formula  space group  system  theory  remark  result  observed
AlBPSb  P3m1, No. 156  -  PBE0  -  calculated direct band gap 2.697 eV  -
AuAg2Sb  P3m1  -  SevenNet-0 (machine-learned potential)  doubtful: it relaxed to a cell whose proportions differ from the given one's by over 8%  heat of formation 0.1 eV/atom  -
ZnMgSe<sub>2</sub>  R3m, No. 160  -  DFT (PBEsol)  -  heat of formation -0.9 eV/atom  -
Cu3Au-type SnPt<sub>3</sub>  -  at a pressure of 3 GPa  optB88-vdW  -  D(E) averaged from about 0.2 eV below to about 0.2 eV above E<sub>F</sub> 0.323 states/eV per atom; average electron speed at the Fermi level 2.953 10⁵ m/s  -
CaBa<sub>3</sub>S<sub>4</sub>  Pm-3m, No. 221  -  PET-OMAD-S (machine-learned potential)  -  heat of formation -2.1 eV/atom  -
Zn<sub>2</sub>MgSe<sub>2</sub>Te  P3m1, No. 156  -  mBJ  -  harmonic average of the effective mass of holes over crystal directions 0.380 m_e  -
antifluorite Li2S  Fm-3m  +1.5% shear strain between [110] and [001]  DFT (PBEsol)  -  bulk elastic modulus 42 GPa  unstrained Li2S (Fm-3m): bulk modulus 41 GPa
fluorite-type PtGa2  Fm-3m  -3% biaxial strain in the (110) plane, other dimensions held  DFT (PBEsol)  -  D(E) averaged from about 0.2 eV below to about 0.2 eV above E<sub>F</sub> 0.352 states/eV per atom; average electron speed at the Fermi level 11.12 10⁵ m/s; directionally averaged bare plasma frequency 8.580 eV; orientation-averaged ρλ product 7.825 10⁻¹⁶ Ω m²; ⟨σ<sub>∥</sub>⟩ (tension positive) -10.17 GPa  -